Computed values

DFT (r2SCAN) gives BeAl2SiN4 [I-4] an E_f of -1.48 eV atom⁻¹. DFT (r2SCAN) predicts that Zr5Pd6Sn9 (001) [Pnna] has a work function φ of 4.87 eV. DFT (r2SCAN) predicts that Sr2CoMnSi2O10 [P-1] has a modulus of elasticity in shear of 72 GPa and a Young's modulus of 181 GPa. G0W0 with spin-orbit coupling predicts that Bi2O3 [P4/nmm] has a computed energy band gap of 0.99 eV. In experiments on Bi2O3 (β), the band gap is 2.75 eV (powder, particles about 150 nm). r2SCAN+rVV10 gives PbSbTeSeI [R-3m] a sliding energy barrier of 1.17 meV/Å² and an interlayer slip barrier (harder-to-shear interface if there are two) of 2.52 meV/Å². a hybrid's calculation of manganese's light (HSE06 ΔSCF on r2SCAN+U's structure, scaled to measurement) gives Zn2TiGeO6 [R3] a Mn²⁺ emission energy of 1.89 eV. DFT (r2SCAN) gives Sc3ZrRh4SbTe3 [P-43m] a modulus of elasticity in shear of 57 GPa and a Young's modulus of 148 GPa. RPBE predicts that Sc6FePd2 [P-62m] (compare: mixture) has a RPBE equilibrium volume of 20.79 Å^3/atom, an energy of formation E_f at the RPBE level of -0.416 eV atom⁻¹ and a highest RPBE on-site magnetic moment of 1.00 μ_B.